First-principles data

At the r²SCAN level, strontium borohydride (Pbcn, no. 60) shows a maximum phonon wavenumber of 2456 cm⁻¹, a centroid of the phonon DOS of 1061 cm⁻¹, a first-moment Debye temperature of 2036 K, a maximum phonon gap width Δω_max of 1056 cm⁻¹, an E_ZPE of 197.4 meV atom⁻¹ and a mass-specific isochoric heat capacity at 298 K of 0.993 kJ/(kg K).
At the r2SCAN+rVV10 level, Cu3Te2O6Br2 (C2/m, no. 12) shows a maximum phonon wavenumber of 805 cm⁻¹, a centroid of the phonon DOS of 293 cm⁻¹, a first-moment Debye temperature of 561 K, a maximum phonon gap width Δω_max of 76 cm⁻¹, an E_ZPE of 54.4 meV atom⁻¹ and a mass-specific isochoric heat capacity at 298 K of 0.376 kJ/(kg K).
At the r²SCAN level, NbCu3O4 (I-42m, no. 121) (remark: has imaginary modes; may be too low, without LO-TO splitting) shows a maximum phonon wavenumber of 703 cm⁻¹.
At the r2SCAN+rVV10 level, GaSr2SbSe5 (Cmc2_1, no. 36) shows a maximum phonon wavenumber of 282 cm⁻¹, a frequency of the highest longitudinal optical (LO) mode at the Γ point of 282 cm⁻¹, a centroid of the phonon DOS of 125 cm⁻¹, a first-moment Debye temperature of 240 K, a maximum phonon gap width Δω_max of 15 cm⁻¹ and an E_ZPE of 23.3 meV atom⁻¹.
According to r2SCAN+rVV10, Sr(OH)2·H2O (Pmc2_1, no. 26) has a maximum phonon wavenumber of 3779 cm⁻¹, a frequency of the highest longitudinal optical (LO) mode at the Γ point of 3778 cm⁻¹, a centroid of the phonon DOS of 968 cm⁻¹, a first-moment Debye temperature of 1857 K, a maximum phonon gap width Δω_max of 1104 cm⁻¹ and an E_ZPE of 180.0 meV atom⁻¹.
According to r²SCAN, BaP2O6 (P212121) has a maximum phonon wavenumber of 1335 cm⁻¹, a centroid of the phonon DOS of 495 cm⁻¹, a first-moment Debye temperature of 949 K, a maximum phonon gap width Δω_max of 75 cm⁻¹, an E_ZPE of 92.0 meV atom⁻¹ and a mass-specific isochoric heat capacity at 298 K of 0.495 kJ/(kg K).
At the r²SCAN level, molybdenum shows a maximum phonon wavenumber of 268 cm⁻¹, a centroid of the phonon DOS of 193 cm⁻¹, a first-moment Debye temperature of 371 K, a maximum phonon gap width Δω_max of 0 cm⁻¹, an E_ZPE of 35.9 meV atom⁻¹ and a mass-specific isochoric heat capacity at 298 K of 0.241 kJ/(kg K). Measurements on it find a Debye temperature of 450 K (compiled low-temperature limit).
At the r²SCAN level, Pd7Mn (Fm-3m, no. 225) shows a maximum phonon wavenumber of 230 cm⁻¹, a centroid of the phonon DOS of 145 cm⁻¹, a first-moment Debye temperature of 278 K, a maximum phonon gap width Δω_max of 0 cm⁻¹, an E_ZPE of 27.0 meV atom⁻¹ and a mass-specific isochoric heat capacity at 298 K of 0.239 kJ/(kg K).